LiCuZnSnS2Se2 (space group #1)
functional: HSE06
volume per atom: 22.2 Å3/atom

Ta2V2AlSn (space group #12)
functional: PBEsol
volume per atom: 16.1 Å3/atom

BaSrLaRuO6 (space group #146), uniaxial strain ε = -1.5% along [11-20]
functional: MACE-MPA-0 (machine-learned potential)
remark: not the ground state
volume per atom: 15.6 Å3/atom

NbNi2 (space group #71)
functional: MS1
volume per atom: 12.7 Å3/atom

Rb6OTe2 (space group P-3m1)
functional: PBEsol+D4
volume per atom: 35.2 Å3/atom

Cd2Pb3S3Se2 (space group #44)
functional: r2SCAN+rVV10
volume per atom: 32.2 Å3/atom

Na2Li2Zn2Se3S (space group Cm)
functional: r2SCAN
volume per atom: 20.2 Å3/atom

Ru2Ga3 (space group I4/mmm)
functional: HSE06
volume per atom: 13.7 Å3/atom

Hf2Sn (space group #65), biaxial ε∥ = +2%, (100) plane
functional: r2SCAN
volume per atom: 21.9 Å3/atom

hexagonal InFeO3, at 3 GPa
functional: HSE06
remark: not the ground state
volume per atom: 11.6 Å3/atom
experiment: InFeO3 (P63/mmc) at ambient pressure: volume 11.67 Å³/atom (296 K, diffraction)

SrAg2PbCl6 (space group R-3), +0.75% uniaxial strain along [1-100]
functional: r2SCAN+rVV10
volume per atom: 28.4 Å3/atom

monoclinic As2Se3, biaxial ε∥ = +0.75%, (010) plane
functional: r2SCAN+D3(BJ)
volume per atom: 26.5 Å3/atom
experiment: unstrained As2Se3 (P21/c): volume 25.62 Å³/atom (diffraction)

cubic KTaO3
functional: PBEsol
volume per atom: 12.7 Å3/atom
experiment: volume 12.69 Å³/atom (298 K, diffraction)

PoGa2S4 (space group #87), biaxial ε∥ = +3.6%, (001) plane
functional: r2SCAN+rVV10
volume per atom: 25.3 Å3/atom

Mg4SnS5 (space group #71)
functional: r2SCAN
volume per atom: 19.2 Å3/atom

CdZn2S3 (space group #186)
functional: PBEsol
volume per atom: 20.9 Å3/atom

Li3PO4 (space group #215)
functional: r2SCAN
volume per atom: 15.2 Å3/atom
experiment: Li3PO4 (Pnma): volume 9.89 Å³/atom (diffraction)

Ba2LaFeO6 (space group #225)
functional: r2SCANh
remark: not the ground state
volume per atom: 14.7 Å3/atom

Zr2PdSi2 (space group Immm)
functional: SevenNet-0 (machine-learned potential)
volume per atom: 17.2 Å3/atom

ordered Rb2Sn1.5Ge0.5SbBi (space group #8)
functional: PBEsol
volume per atom: 37.7 Å3/atom

Mg2Cd4S3Se3 (space group #156), biaxial ε∥ = +2%, (0001) plane
functional: LDA
volume per atom: 25.9 Å3/atom

Cd3ZnTe2S2 (space group Pmm2)
functional: PBEsol
volume per atom: 27.6 Å3/atom

Pt3S4TeSe (space group #8)
functional: rev-vdW-DF2
volume per atom: 21.0 Å3/atom

La5Ta2O12 (space group #12)
functional: PBEsol
volume per atom: 15.3 Å3/atom

NbAs (space group #109)
functional: SOGGA11
volume per atom: 17.8 Å3/atom
experiment: volume 17.39 Å³/atom (diffraction)

InGaN2 (space group P3m1)
functional: PBEsol
volume per atom: 13.4 Å3/atom

Rb2TlInTe2 (space group #6)
functional: HSE06
volume per atom: 43.2 Å3/atom

Pd2Ni (space group #139), uniaxial strain ε = +3% along [001]
functional: HSE06
volume per atom: 14.1 Å3/atom

ordered Ba0.5Sr0.5Pb2Te3 (space group #12), uniaxial strain ε = -1.2% along [010]
functional: PET-OMAD-S (machine-learned potential)
volume per atom: 35.3 Å3/atom

ordered Cd0.25Hg0.25Zn0.5Te0.75Se0.25 (space group #8)
functional: PBEsol
volume per atom: 29.5 Å3/atom

InGa2P3 (space group #119), biaxial ε∥ = -2.4%, (001) plane
functional: PBEsol+D3
volume per atom: 21.2 Å3/atom

TlPF4 (space group C2)
functional: SevenNet-l3i5 (machine-learned potential)
volume per atom: 21.0 Å3/atom